First-principles data

Crystal; Symmetry; Case; observed; Theory; Remark; Cell volume per atom [A^3/atom]
UMn2; Imma; -; volume 15.13 Å³/atom (diffraction); DFT-PBEsol; -; 13.6
Ba2ScBiTi2O9; Cmmm; -; -; SevenNet-0+D3(BJ) (machine-learned potential); -; 13.0
Nb5CN4; R-3m; -; -; PET-OMat-S (machine-learned potential); -; 11.2
C22H18B2; P21/c; -; volume 9.31 Å³/atom (108 K, diffraction); rVV10; -; 9.0
TaNb3P8; P1; +2.4% biaxial strain in the (001) plane; -; GAM; doubtful: it relaxed to a cell whose proportions differ from the given one's by over 8%; 15.2
Sn4C2TeSe; P-6m2; -; -; PET-MAD-S 1.6 (machine-learned potential); -; 20.3
WB2; R-3m; -; WB2 (P6/mmm): volume 8.03 Å³/atom (diffraction); PET-OMat-S (machine-learned potential); -; 9.6
SnCd5SeTe5; Cm; -; -; DFT-PBEsol; -; 26.8
C4MnNO5; C2/c; -; -; r²SCAN+D3(BJ); -; 14.9
alpha-TiPt; -; +4.5% uniaxial strain along [010]; unstrained TiPt (Pm-3m): volume 16.26 Å³/atom (diffraction); SG4; -; 15.4
Cu3FeS4; I-42m; -; -; DFT-r2SCAN; -; 17.6
TaIr5; C2/m; -; -; BLYP; -; 15.6